Computed values

At the DFT-r2SCAN level, BaCaSn (Pnma) shows a formation energy of -0.82 eV/atom.
According to DFT-r2SCAN, ScInSe2 (R-3m) has a calculated Kane energy of the transition across the least direct gap of 0.04 eV.
At the DFT-HSE06 level, HgZnS$_{2}$ (P$\bar{4}$m2) shows a calculated band gap of 1.57 eV.
According to DFT-r2SCAN, CsK2Sc(PO4)2 (P-3m1) has a formation energy of -2.79 eV/atom.
At the r2SCAN, at 300 K with vibrations level, BaCuN (C2/c) shows a volume at 300 K with vibrations by r2SCAN of 20.92 Å³ per atom. Experiment gives it a volume of 20.67 Å³/atom (diffraction).
According to r2SCAN+rVV10, ZnC$_{3}$O$_{3}$N$_{5}$H$_{5}$ (Cc) has a calculated least direct gap of 5.06 eV.
At the DFT-r2SCAN level, Hf3PtC (Cmcm) shows a volume of 17.0 Å³/atom.
At the DFT-HSE06 level, AlGeTe3 (R-3) shows a calculated band gap of 1.72 eV.
According to DFT-r2SCAN, the (11$\bar{2}$0) surface plane of benitoite (BaTiSi$_{3}$O$_{9}$) has a surface energy of 1.54 J/m2.
According to DFT-r2SCAN, NiSi3P4 (I-42m) has a volume of 17.3 Å³/atom. In experiments on NiSi3P4 (I-42m), the volume is 17.22 Å³/atom (diffraction).
At the HSE06, without spin-orbit coupling level, MgZnO$_{2}$ (Pmc2$_{1}$) shows a calculated band gap in the photodiode of 3.86 eV.
According to DFT-r2SCAN, the (110) surface of Zr9Co7In14 (Fm-3m) has a work function of 3.75 eV.